According to PBE+D4, SSeZn2 (space group P-4m2, No. 115) has an elastic tensor component C33 of 95.26 GPa, an elastic tensor component C44 of 41.25 GPa, a Poisson's ratio (Hill) of 0.313, a v_L (polycrystal) of 4.820 km s⁻¹, an aggregate shear-wave velocity V_S of 2.516 km s⁻¹ and a Debye temperature Θ_D from the average sound velocity of 302.9 K.

According to PET-OMat-S (machine-learned potential), Al3In2N8Sc3 (space group C2/m, No. 12) has a lowest zone-centre optic mode frequency (negative when imaginary) of -185.1 cm-1.

At the PBEsol level, Pt3Ni3P2 (space group P-4m2) shows a density of 13.49 g/cm3, a ⟨d_NN⟩ of 2.464 Å, a lattice parameter a of 3.607 Å, a length of lattice vector c of 7.790 Å and an avg. NN distance at the P site (12 neighbors) of 2.625 Å.

At the PBE level, Ho3PtNi2Si3 (space group P-62m) shows a lattice parameter a of 6.861 Å and a length of lattice vector c of 3.821 Å.

According to HSE06@PBE, AlInP2 (space group P-4m2, No. 115) has a computed E_g^dir of 2.527 eV. Experimentally, In0.5Al0.5P (zincblende random alloy, F-43m) has a smallest direct gap of 2.6 eV (film, low-temperature optical absorption).

At the rev-vdW-DF2 level, C5Ge2Si5 (space group P3m1, No. 156) (at 1 gigapascals) (remark: doubtful: this method may have relaxed the cell to another structure than the given one) shows a V/N of 12.7 Å³/atom.

According to SevenNet-0 (machine-learned potential), MnSb2V (space group P-3m1, No. 164) has a V/N of 20.4 Å³/atom.

According to PBE+D4, Al2AsInSb2 (space group P3m1, No. 156) has a V/N of 29.0 Å³/atom.

At the PW91 level, cubic perovskite sodium tantalate shows a V/N of 12.6 Å³/atom. Measurements on it find a volume of 12.15 Å³/atom (diffraction).

At the TPSS level, a 2D sheet of Hf3SSe5 shows a m_e* of 0.36 m0.

According to PBEsol, MnRuCo2Pt2Ni2 (space group P4/mmm) (-3.6% biaxial strain in the (001) plane) has a magnetization M of 1.04 μ_B/atom.

According to PBE, HfWN2 (space group P-6m2) (remark: without LO-TO splitting) has a highest optical phonon frequency at Γ of 566 cm-1.

According to r2SCAN, MoO6TaV2 (space group R3, No. 146) has a maximum spin magnetic moment on a single atom of 2.121 Bohr magnetons.

At the GLLB-SC level, a 2D sheet of zirconium molybdate (ZrMo2O8) shows a computed energy band gap of 5.71 eV.

According to PBEsol, Hf2KO6Y (space group Amm2, No. 38) has a harmonic mean of the directional hole effective masses of 1.568 m0.

At the PBE level, a sheet of HfSSe (+0.8% biaxial strain in its plane) shows a strain energy E_s of 1.403 meV atom⁻¹ and an avg. in-plane σ_2D (tension > 0) of 0.700 N/m.

According to GFN1-xTB (tight binding), Al3As7Ga4 (space group Cm, No. 8) (Cm-ordered, unlike-pair fraction 43%) has a configurational energy relative to the ordered Cm structure containing 48% unlike pairs of 1.887 meV atom⁻¹.

At the PBEsol level, La2LuO6Y (space group P3m1, No. 156) ((0001) plane strained biaxially by -2.25%) shows a lattice parameter a of 3.670 Å, a length of lattice vector c of 12.07 Å, a density of 7.519 g/cm3, a ⟨d_NN⟩ of 2.273 Å, a distance from lutetium to the closest atom in its first coordination shell of 2.151 Å and a longest Lu bond length in the first coordination shell of 2.159 Å.

At the rev-vdW-DF2 level, AsClCu2 (space group P4mm, No. 99) shows a density of states within about 0.2 eV of the Fermi energy of 0.323 states/eV per atom and an average band velocity magnitude at E_F of 4.903 10⁵ m/s.

According to WC, TaNbAsP (space group Imm2) has a density of states within about 0.2 eV of the Fermi energy of 0.148 states/eV per atom.

At the HSE06@PBE level, Al2As3In (space group Imm2, No. 44) shows a computed energy band gap of 1.57 eV.

At the PBE level, spinel MgGa2O4 (space group Fd-3m) (+2% biaxial strain in the (001) plane, other dimensions held) shows a m_e* of 0.27 m0.

At the vdW-DF-C09 level, CdMgTe2 (space group P3m1, No. 156) shows a computed E_g^dir of 1.386 eV.

According to PBEsol, Ba2O9SrTi3 (space group Cmmm, No. 65) ((001) plane strained biaxially by -1%) has a longest Ba bond length in the first coordination shell of 2.813 Å and a relative change in the (001) interplanar spacing of 0.686 %.